First-principles data

PET-OMat-S (machine-learned potential) gives GaAlNP (space group P3m1) (at 6 GPa) (remark: without LO-TO splitting) a highest Γ-point phonon frequency of 713 cm⁻¹.
r2SCAN meta-GGA gives Ga2AlN3 (space group Imm2) (-1% uniaxial strain along [010]) (remark: without LO-TO splitting) a highest Γ-point phonon frequency of 722 cm⁻¹.
optB86b-vdW gives PaIr3 (space group Pm-3m) (+2.4% biaxial strain in the (001) plane) (remark: without LO-TO splitting) a highest Γ-point phonon frequency of 165 cm⁻¹.
Measurements on unstrained CuCl (F-43m) find a highest zone-centre phonon of 173 cm⁻¹ (single crystal, 80 K, Raman). PW91 predicts that beta-copper(I) chloride (+1% biaxial strain in the (0001) plane, other dimensions held) (remark: without LO-TO splitting) has a highest Γ-point phonon frequency of 237 cm⁻¹.
In the lab, ScPb2TaO6 (Fm-3m) shows a highest zone-centre phonon of 823 cm⁻¹ (single crystal, Raman scattering). SevenNet-0+D3(BJ) (machine-learned potential) gives ScPb2TaO6 (space group Amm2) (remark: without LO-TO splitting) a highest Γ-point phonon frequency of 740 cm⁻¹.
SevenNet-l3i5 (machine-learned potential) predicts that CdMgS2 (space group P3m1) (remark: without LO-TO splitting) has a highest Γ-point phonon frequency of 306 cm⁻¹.
DFT (PBE) predicts that CoAl (space group P213) (remark: without LO-TO splitting) has a highest Γ-point phonon frequency of 403 cm⁻¹.
PET-OMAD-S (machine-learned potential) gives HfN (hafnium nitride) (space group P6_3/mmc) (at 15 GPa) (remark: without LO-TO splitting) a highest Γ-point phonon frequency of 688 cm⁻¹.